First-principles data

1. Ca2Pt7CuP3 (I-4m2), neutral H interstitial, 26-atom cell, from the pure elements: PBEsol E_form 0.31 eV
2. CuAu-type NiPt: LDA density of states within about 0.4 eV of the Fermi energy 1.712 states/eV per atom, spin polarization ratio near the Fermi energy -22.17 %, maximum site-projected spin moment 0.516 μB [measured: Ni0.5Pt0.5 (alloy, Fm-3m): ordered moment 0.28 μB (for Ni, magnetic diffuse neutron scattering)]
3. ScMn3Ni8 (P3m1, No. 156), nickel-site copper (site 1 of 4), 1 in 24: optPBE-vdW density of states within about 0.4 eV of the Fermi energy 0.928 states/eV per atom, spin polarization ratio near the Fermi energy -34.34 %, total spin magnetic moment of the cell 42.33 μB, maximum site-projected spin moment 3.655 μB
4. Fe3CoNi12 (Amm2, No. 38): SevenNet-0 (machine-learned potential) atomic volume 11.0 Å³/atom
5. IrCo5Ni (I4mm), (100) surface, 6.3 Å film: PBEsol net spin moment 1.36 Bohr magnetons per atom
6. Ir2ZnAl (P4/mmm, No. 123): r2SCAN cell parameter a 2.991 Å, c-axis length 6.010 Å
7. ScAu5 (C2/m, No. 12): PBEsol θD from the mean sound velocity 176.5 K
8. GaAlTeS (P3m1, No. 156): PET-OMat-S+D3(BJ) (machine-learned potential) atomic volume 25.3 Å³/atom
9. Cs2RbK2LiBi2 (R3m, No. 160): HSE06 harmonic mean of the directional hole effective masses 1.083 m0, G_Hill 5.65 GPa, Hill Young's modulus EH 14.49 GPa, energy relative to the composition-weighted average of Rb3K2LiBi2 and Cs3K2LiBi2 in their R-3m forms -1.023 meV atom⁻¹, Poisson's ratio (Hill) 0.283, longitudinal acoustic velocity (polycrystalline average) 2.147 km s⁻¹
10. FePtNi(100) (C2, No. 5), 8.5 Å film: r2SCAN net spin moment 1.46 Bohr magnetons per atom
11. Cu4Sn3Bi (Pmm2, No. 25), bismuth-site antimony, 1 in 4: r2SCAN+SOC density of states within about 0.4 eV of the Fermi energy 0.348 states/eV per atom
12. YSeO3F (P21/c), (001) surface, 10.6 Å film: r2SCAN E_surf 0.60 J m-2
13. W2TiVO8 (Imm2, No. 44), neutral oxygen interstitial, 36-atom cell: optB88-vdW density of states within about 0.4 eV of the Fermi energy 0.440 states/eV per atom, spin polarization ratio near the Fermi energy 14.26 %, total spin magnetic moment of the cell 5.099 μB, maximum site-projected spin moment 1.619 μB
14. Fe2Pt2Ni3 (I4/mmm, No. 139): PBEsol density of states within about 0.4 eV of the Fermi energy 1.253 states/eV per atom, spin polarization ratio near the Fermi energy -43.95 %, maximum site-projected spin moment 2.729 μB
15. Ca5Zn4Ga(101) (P4/mmm, No. 123), 7.1 Å film: vdW-DF electron work function 2.11 eV
16. TaRuCoZn (F-43m, No. 216): PBEsol lowest q = 0 optical phonon frequency ν_opt (minus sign if imaginary) 174.9 cm⁻¹
17. RbLiTeCl6(11-20) (P312, No. 149), 6.6 Å film: HSE06 calculated Eg 2.87 eV
18. Na3AgAl2B2S8 (C2, No. 5): DSH strong-absorption onset (α = 10 μm⁻¹) 5.147 eV, R(589 nm) 14.41 %, n(589 nm) 2.224, imaginary part of the refractive index at 589 nm 0.000, n(193 nm) 3.170, imaginary part of the refractive index at 193 nm 0.807
19. Rb3CoH6(110) (Fm-3m, No. 225), 6.0 Å film: HSE06 extent of the slab's atomic coordinates along the surface normal 4.454 Å, shortest nearest-neighbor distance 1.531 Å
20. A15 Mo3Pt (Pm-3n): LDA density of states within about 0.4 eV of the Fermi energy 1.021 states/eV per atom
21. Y5PdIn4 (P4/mmm, No. 123): HSE06 calculated Eg 0.00 eV
22. CdHg7S4Se4 (Pm, No. 6), neutral sulfur-on-selenium antisite (site 1 of 4), 32-atom cell, from the pure elements: GAM (remark: doubtful: it includes the strain energy of another functional's geometry) E_form -0.03 eV
23. LiAgCl2 (P-4m2), neutral Cl vacancy, 32-atom cell, from the pure elements: r2SCAN+D4 (remark: doubtful: it includes the strain energy of another functional's geometry) E_form 3.68 eV
24. Ba2SrAu3In9 (Fmm2, No. 42): rMS-RPBEl (remark: doubtful: it includes the strain energy of another functional's geometry) formation energy from the elements -0.53 eV per atom